DFT results

We ran HSE06@PBE on monoclinic Sn₂CSiO₈ (No. 5) and found that its calculated VBM–CBM gap is 4.2 eV.

We ran LDA+U on hexagonal InMnO₃ (No. 194) (treated as non-magnetic) and found that its calculated VBM–CBM gap is 0.0 eV.

In experiments on LaOs4As12 (Im-3), the band gap is 0 eV (a metal, no gap). When skutterudite LaOs₄As₁₂ is calculated with LAK, the calculated VBM–CBM gap is 0.0 eV.

We ran PBE on Hf2SnSiO8 (I-4m2) (+2.4% uniaxial strain along [110]) and found that its calculated VBM–CBM gap is 3.3 eV.

When trigonal CSiO₄ (No. 164) is calculated with HSE06, the calculated VBM–CBM gap is 3.8 eV.

When rhombohedral V₂CO (No. 166) (under an applied pressure of 6 GPa) is calculated with WC, the calculated VBM–CBM gap is 0.0 eV.

We ran GW (G0W0 from PBE) on Al4P2AsSb (P-42m) (-3.6% uniaxial strain along [110]) and found that its calculated VBM–CBM gap is 0.8 eV.

We ran r2SCAN on antifluorite potassium oxide and found that its calculated VBM–CBM gap is 2.3 eV.

We ran PBE on Pb2GeSi (C2/m) (on the lattice of Sn2GeSi) and found that its calculated VBM–CBM gap is 0.0 eV.

When tetragonal SrCa₆Pb (No. 123) is calculated with LDA, the calculated VBM–CBM gap is 0.0 eV.

We ran PBE on trigonal strontium cerate (SrCeO₃) (No. 156) (-3% equibiaxial strain in (0001)) and found that its calculated VBM–CBM gap is 2.0 eV.

Experimentally, unstrained Cd2ZnSe3 (alloy, P63mc) has a band gap of 1.99 eV (295 K, photoluminescence). When trigonal Cd₂ZnSe₃ (No. 156) (-1.5% equibiaxial strain in (11-20)) is calculated with HSE06@PBE, the calculated VBM–CBM gap is 1.5 eV.

Experiment gives Mo3Ge (Pm-3n) a band gap of 0 eV (a metal, no gap). When A15 Mo3Ge (Pm-3n) is calculated with r2SCAN, the calculated VBM–CBM gap is 0.0 eV.

When unstrained CdGa2S4 (I-4) is measured, the band gap is 3.44 eV (298 K, direct; nature of gap disputed, absorption). When defect chalcopyrite cadmium thiogallate (No. 82) (under uniaxial strain of -3% in the [100] direction) is calculated with HSE06@PBE, the calculated VBM–CBM gap is 3.1 eV.

When orthorhombic WVO₄ (No. 65) (-2% equibiaxial strain in (001)) is calculated with PBE, the calculated VBM–CBM gap is 0.0 eV.

We ran PBE on tetragonal TlCu₄S₃ (No. 123) and found that its calculated VBM–CBM gap is 0.0 eV.

As measured, ZnS (P63mc) has a band gap of 3.85 eV (4H). We ran HSE06 on 4H-zinc sulfide and found that its calculated VBM–CBM gap is 3.5 eV.

When monoclinic HgZn₅Se₆ (No. 6) (+2% equibiaxial strain in (001)) is calculated with PBEsol, the calculated VBM–CBM gap is 0.6 eV.

When trigonal Mg₃SSeTe (No. 156) is calculated with GW (G0W0 from PBE), the calculated VBM–CBM gap is 2.7 eV.

We ran PBE on monoclinic CaTiCd₄Sb₄ (No. 10) (under uniaxial strain of +2.4% in the [010] direction) and found that its calculated VBM–CBM gap is 0.0 eV.

When beta-Y2Si2O7 (C2/m) is calculated with PBE, the calculated VBM–CBM gap is 4.8 eV.

When trigonal CaSc₂Si₂O₈ (No. 165) (same cell size and shape as CaGa₂Si₂O₈) is calculated with PBEsol0, the calculated VBM–CBM gap is 7.2 eV.

We ran HSE06@PBE on rhombohedral ordered K₀.₅Li₀.₅TaO₃ (No. 146) (-2.4% equibiaxial strain in (0001)) and found that its calculated VBM–CBM gap is 4.8 eV.

When monoclinic TaW₃Si₈ (No. 12) (under uniaxial strain of +1% in the [100] direction) is calculated with LDA, the calculated VBM–CBM gap is 0.0 eV.

We ran GFN1-xTB (tight binding) on orthorhombic NbTi₃O₈ (No. 71) (under biaxial strain of -1.5% in the (001) plane, other dimensions fixed) and found that its calculated VBM–CBM gap is 0.0 eV.

Experiment gives unstrained NaCl (Fm-3m) a band gap of 8.97 eV. When B1 sodium chloride (ε = +3% along [111], all other strain components zero) is calculated with PBEsol+D3, the calculated VBM–CBM gap is 4.8 eV.

When orthorhombic silicon disulfide is calculated with GLLB-SC, the calculated VBM–CBM gap is 4.6 eV.

When rhombohedral WSTe (No. 160) is calculated with PBE+D3(BJ), the calculated VBM–CBM gap is 0.5 eV.

We ran PBEsol on rhombohedral Zn₃In₂ (No. 166) and found that its calculated VBM–CBM gap is 0.0 eV.

We ran PBEsol on monoclinic AuAlSb₄O₁₂ (No. 10) and found that its calculated VBM–CBM gap is 0.0 eV.

We ran GW (G0W0 from PBE) on cubic InB₃N₄ (No. 215) and found that its calculated VBM–CBM gap is 4.6 eV.

We ran PBE on a sheet of As2Se3 (-0.8% uniaxial strain along a shortest lattice vector) and found that its calculated VBM–CBM gap is 1.6 eV.